Formula, Symmetry, Case, Method, Remark, Magnetization M [μ_B/atom], observed
BaSrTiRuO6, "F-43m, no. 216", uniaxial strain ε = +3% along [111], r²SCAN, -, 0.2, -
FeVSb2O8F2, "P-1, no. 2", -, GGA-PBEsol, -, 0.2, -
MnGe4S5, "I4, no. 79", -, GGA-PBEsol, not the ground state, 0.5, -
MgFePd6, "Cmcm, no. 63", -, vdW-DF2, -, 0.5, -
CoNi3, "Pmmn, no. 59", -, OFR2, -, 0.9, "CoNi3 (alloy, Fm-3m): saturation moment per atom = 0.9625 μB (magnetic induction)"
Cr2Fe5Pd3, "P2/m, no. 10", strained +1.12% in shear between [001] and [010], GGA-PBEsol, doubtful, 0.9, -
MnFe2Co4Ni2, P3m1, on the lattice of MnFe2Co4Pd2, r²SCAN, -, 2.0, -
Mn2Cl2BrI, "Cm, no. 8", 120° spin-spiral state, HSE06, -, 0.0, -
Mn8FeCoZn2, "I4/mmm, no. 139", -, GGA-PBEsol, not the ground state; doubtful, 0.3, -
V2Fe2PtNi3, "I4mm, no. 107", -, LDA, -, 0.7, -
Nb3MnSi2Sn2, "P-6m2, no. 187", -, HSEsol, -, 0.3, -
CoCu5Ni2, "I4/mmm, no. 139", -, r²SCAN, -, 0.3, -